First-principles data

orthorhombic Fe3Al2 (#43), -1.6% biaxial strain in the (010) plane
functional: PBEsol+DMFT
theoretical bandgap: 0.0 eV

Sb2S7 (P-1), -3% biaxial strain in the (001) plane
functional: PBE0
theoretical minimum vertical band gap: 2.591 eV

rock salt tin telluride (#225), -1.6% uniaxial strain along [001]
functional: AM05
V/N: 31 Å³ per atom
measured: unstrained SnTe (Fm-3m): volume 31.11 Å³/atom (diffraction)

trigonal HfSnPtSe6 (#156)
functional: HSE06+D3(BJ)
remark: doubtful: it includes the strain energy of another functional's geometry
formation energy: -0.8 eV/atom

rhombohedral MgAl10O16 (#160), +0.8% uniaxial strain along [1-100]
functional: DFT-PBEsol
elastic strain energy: 0.513 meV per atom
uniaxial stress (tension positive): 2.417 GPa

Zr2CoSi3 (P63/mmc)
functional: SevenNet-0 (machine-learned potential)
minimum optical phonon frequency ω_min at the Γ point (imaginary modes negative): 102.2 1/cm

orthorhombic H4Hg2N2BrCl (#25), +1.2% biaxial strain in the (001) plane
functional: DFT (r2SCAN)
theoretical bandgap: 2.6 eV

hexagonal PuNi5 (#191), +1% biaxial strain in the (0001) plane
functional: MACE-MPA-0 (machine-learned potential)
elastic strain energy: 2.276 meV per atom
half-trace of the in-plane stress tensor (compression negative): 2.622 GPa

orthorhombic RbNa2P (#59)
functional: hybrid DFT (HSE06)
theoretical bandgap: 0.8 eV

trigonal CsScHgF6 (#149)
functional: SevenNet-0 (machine-learned potential)
C44: 8.61 GPa
Poisson's ratio from the Hill-averaged bulk and shear moduli: 0.338
longitudinal sound velocity v_l (polycrystalline): 2.838 km/s
transverse wave speed c_T in a polycrystalline solid: 1.405 km/s
Debye temperature from elastic wave velocities: 167.4 K

C4H4Br2 (P-1)
functional: r2SCAN+D4
electron band mass: 1.53 m_0

Zr2Si (I4/mcm), -0.75% uniaxial strain along [001]
functional: LAK
mean density of states in a window of roughly ±0.2 eV centred on E_F: 0.412 states/eV per atom

antimonselite (antimony selenide)
functional: r2SCAN+rVV10
50th-percentile optical transition energy: 2.880 eV

monoclinic ordered Sn0.75Si0.75Ge0.5C (#8), +0.8% biaxial strain in the (001) plane
functional: DFT (LDA)
mean density of states in a window of roughly ±0.4 eV centred on E_F: 0.121 states/eV per atom

rhombohedral Mn2MoN (#160), -2% biaxial strain in the (11-20) plane
functional: hybrid DFT (HSE06)
net magnetization: 1.2 μ_B/atom

rhombohedral copper aluminum oxide (#160)
functional: rigid-ion Morse (force field)
minimum optical phonon frequency ω_min at the Γ point (imaginary modes negative): 120.8 1/cm